Simulation summary

| compound | space group | system | method | remark | result | measured |
|---|---|---|---|---|---|---|
| TaNbAgS₄ | P3m1 | - | MACE-MPA-0 (machine-learned potential) | doubtful: it includes the strain energy of another functional's geometry | enthalpy of formation -0.87 eV atom⁻¹ | - |
| Rh₂Pt₃ | I4/mmm | - | PET-MAD-S 1.6 (machine-learned potential) | - | Voigt–Reuss–Hill shear modulus 81.38 GPa; isotropic Young's modulus in the Voigt–Reuss–Hill (VRH) scheme 218.5 GPa; elastic modulus C11 340.0 GPa; elastic modulus C12 166.5 GPa; elastic modulus C13 187.5 GPa; elastic modulus C33 316.3 GPa | - |
| CrRh2 | - | (10-10) film, about 12 Å thick, with Pd for the outermost Rh | r2SCAN | - | net magnetization 0.75 μ_B/atom | - |
| (0001) Ta₄Mo₃ surface | R-3m | 6.5 Å thick film | WC | doubtful | DOS near E_F (about ±0.2 eV) 1.307 states/eV per atom | - |
| TaRu2RhAl2 | P4mm | neutral Ta vacancy (8-fold site), 48-atom cell, from the pure elements | PET-MAD-S 1.6 (machine-learned potential) | - | defect formation energy 4.10 eV | - |
| WTi₂C₂Si | P3m1 | manganese at the titanium position (site 3 of 4), sublattice concentration 1/16 | PBEsol | doubtful: the cells may differ in a second way, such as a distortion that only some of them made, so their differences needn't come from the stated change | substitution energy E_sub 1.74 eV | - |
| (010) InGa₃PAs₃ surface | P1 | 8.1 Å thick film | HSEsol | - | theoretical minimum direct energy gap 1.935 eV | - |
| Ca2YGa6 | - | (10-10) film, about 13 Å thick ({11-20} on the underlying hexagonal axes), with Sr for the outermost Ca | PBEsol | - | DOS near E_F (about ±0.2 eV) 0.557 states/eV per atom | - |
| TiV₃C₂Ge₂ | P3m1 | neutral vacant vanadium site (site 3 of 3), 32-atom simulation cell | HSE06 | - | DOS near E_F (about ±0.4 eV) 0.384 states/eV per atom | - |
| Rb₄MoS₄ | P-43m | - | PBEsol | - | largest on-site spin moment 1.295 μ_B | - |
| K₂H₄CdCr₂O₁₀ | P-1 | cesium at the potassium position, 16.7% Cs-doped | HSE06 | - | cell parameter a 5.961 Å; b-axis length 6.597 Å; unit-cell edge length c 7.811 Å; ⟨d⟩ from the doped site to its 9 NNs 3.046 Å; lattice volume change on a per-atom basis 2.324 % | - |
| Ti₆GaN | R-3 | - | LDA | doubtful: it includes the strain energy of another functional's geometry | enthalpy of formation -0.74 eV atom⁻¹ | - |
| Cu3AgZn2Sn2S8 | P1 | - | r²SCAN+SOC | - | energy of mixing ΔE_mix (reference states: Cu₂ZnSnS₄ and Ag₂ZnSnS₄, both in space group Pmc21) 5.335 meV per atom | - |
| (11-20) LaNi₂In surface | R-3m | 6.6 Å thick film | PBEsol | - | surface energy per unit area 1.29 J/m^2 | - |
| selenium (Se) | Pm-3m | substitutional phosphorus dopant, sublattice concentration 1/32 | LDA | - | DOS near E_F (about ±0.4 eV) 0.513 states/eV per atom | - |
| In₄GaP₃As₂ | Imm2 | - | PET-OMAD-S (machine-learned potential) | - | lowest q = 0 optical phonon frequency ν_opt (minus sign if imaginary) 45.77 1/cm | - |
| germanium diiodide (GeI₂) | P6₃mc | - | HSE06 | - | theoretical minimum direct energy gap 2.619 eV; hole effective mass m_h* harmonically averaged over directions 1.306 m_e | GeI2 (P-3m1): band gap = 2.59 eV (optical measurement) |
| Cu2HgSiSe2Te2 | Fmm2 | - | PET-MAD-S 1.6 (machine-learned potential) | - | enthalpy of formation -0.24 eV atom⁻¹ | - |
| LaB2C | R-3m | neutral La vacancy (3-fold site), 48-atom cell, from the pure elements | PBEsol | - | defect formation energy 5.17 eV | - |
| HfPt₆Ag | P4/mmm | neutral silver-on-hafnium antisite defect, 32-atom cell, chemical potentials of the pure elements | LDA | doubtful: it includes the strain energy of another functional's geometry | defect formation energy 5.23 eV | - |
| Hf₂Se₃Te | P3m1 | neutral vacant selenium site (site 4 of 6), 36-atom simulation cell | rVV10 | - | DOS near E_F (about ±0.4 eV) 0.356 states/eV per atom | - |
| (100) ZrPt₂Si₂ surface | P4/nmm | 3.9 Å thick film | PET-OMat-S (machine-learned potential) | - | surface energy per unit area 1.39 J/m^2 | - |
| tantala (Ta₂O₅) | Pmmn | aluminum at the tantalum position, 25% Al-doped | LDA | - | net spin magnetization integrated over the cell 1.987 μ_B; largest on-site spin moment 0.832 μ_B | - |
| Zr2Ta2Rh | I4/mmm | - | PBEsol | - | K_0 167 GPa | - |